DFT results

compound & space group & system & functional & remark & result & experiment \\
\hline
CsYNi4As4 & C2/m & - & MACE-MPA-0 (machine-learned potential) & - & formation energy -0.53 eV per atom & - \\
Ga3AlN4 & P3m1 & - & DFT (PBE) & - & static k value 10.2 & - \\
TiSn2S3Se3 & Cm & - & r²SCAN+rVV10 & - & average Ti-site bond length (6 nearest neighbors) 2.535 Å & - \\
Na3As-type AsRb3 & P6_3/mmc, no. 194 & (0001)-plane biaxial strain: +1% & DFT (PBE) & without LO-TO splitting & highest Γ-point phonon frequency 96 cm⁻¹ & - \\
CuF4In & R-3m, no. 166 & - & vdW-DF-cx & - & total magnetic moment per atom 0.02 Bohr magnetons per atom & - \\
TiAgAl2 & P4/mmm & at 6 GPa & DFT (PBE) & - & lowest q = 0 optical phonon frequency ν_opt (minus sign if imaginary) 158.0 cm⁻¹ & - \\
ScNbSn4 & I422 & - & DFT (PBEsol) & - & average DOS within approximately ±0.2 eV of the Fermi level 0.726 states/eV per atom & - \\
Se2Ti & P6_3/mmc, no. 194 & - & rVV10 & - & ρ 4.969 g/cm3; mean nearest-neighbour distance 2.608 Å; unit-cell parameter a 3.535 Å; cell length c 12.71 Å; average Ti-site bond length (6 nearest neighbors) 2.608 Å & Se2Ti (hexagonal, P-3m1): density = 5.26 g/cm³ \\
wurtzite SeZn & P6_3mc, no. 186 & (10-10)-plane biaxial strain: +1.2% & DFT (PBE) & - & calculated energy gap 1.05 eV & unstrained SeZn (wurtzite, P63mc): band gap = 2.8 eV (0 K, direct) \\
MnFeTe2 & P-3m1 & +1% uniaxial strain along [0001] & DFT-LDA & - & total magnetic moment per atom 1.20 Bohr magnetons per atom & - \\
Ga2In6Se5Te3 & Pm, no. 6 & - & r²SCAN+D3(BJ) & - & V/N 30.7 Å3/atom & - \\
Mo3S5Se3W & P3m1, no. 156 & - & GFN1-xTB (tight binding) & doubtful: it relaxed to a cell whose proportions differ from the given one's by over 8% & V/N 18.2 Å3/atom & - \\
F6NbZr & Fm-3m, no. 225 & (111)-plane biaxial strain: -0.5% & DFT (PBE) & - & unit-cell parameter a 8.358 Å; ρ 3.393 g/cm3; mean nearest-neighbour distance 2.084 Å; d_min(Zr–first shell) 2.082 Å; distance from zirconium to the furthest atom in its first coordination sphere 2.082 Å; strain along the (111) plane normal 0.926 % & - \\
Cd2SSe & C2/m, no. 12 & (100)-plane biaxial strain: -1.5% & WC & - & average DOS within approximately ±0.2 eV of the Fermi level 0.095 states/eV per atom; E_strained − E_unstrained 3.315 meV/atom; mean in-plane stress σ_∥ (positive = tensile) -1.759 GPa & - \\
cubic CNb & - & - & DFT (PBE) & - & V/N 11.3 Å3/atom & volume = 11.16 Å³/atom (diffraction) \\
F3LiMn & Pm-3m, no. 221 & - & HSEsol & - & calculated energy gap 3.31 eV & - \\
BiSb3SeTe5 & R3m, no. 160 & - & r²SCAN+D4 & doubtful: the gap is so narrow that the bands may be inverted & hole effective mass (harmonic mean over directions) 0.039 m0 & - \\
NaAu2 & Fd-3m & - & DFT-LDA & without LO-TO splitting & highest Γ-point phonon frequency 237 cm⁻¹ & - \\
AuCu2Ti & F-43m, no. 216 & - & rVV10 & - & formation energy -0.14 eV per atom & - \\
AlPb6SnZr10 & P-31m, no. 162 & +1.5% [11-20] uniaxial strain & DFT (PBEsol) & - & calculated energy gap 0.00 eV & - \\
H4Li3Na & Pmmm, no. 47 & +1.5% biaxial strain in (100), no Poisson relaxation & DFT (PBE) & - & hole effective mass (harmonic mean over directions) 0.679 m0; E_strained − E_unstrained 0.869 meV/atom; mean in-plane stress σ_∥ (positive = tensile) 1.254 GPa & - \\
Li2Na2OSe & R-3m, no. 166 & - & DFT (PBE) & doubtful; without LO-TO splitting & highest Γ-point phonon frequency 424 cm⁻¹ & - \\
HfNbO6Sr2 & P4/mmm, no. 123 & uniaxially strained by +2.25% along [001], zero transverse strain & PET-OMat-S (machine-learned potential) & - & E_strained − E_unstrained 6.703 meV/atom; uniaxial stress σ (positive in tension) 6.643 GPa & - \\
AlGaSb2 & Cm, no. 8 & - & r²SCANh & - & calculated energy gap 1.03 eV & - \\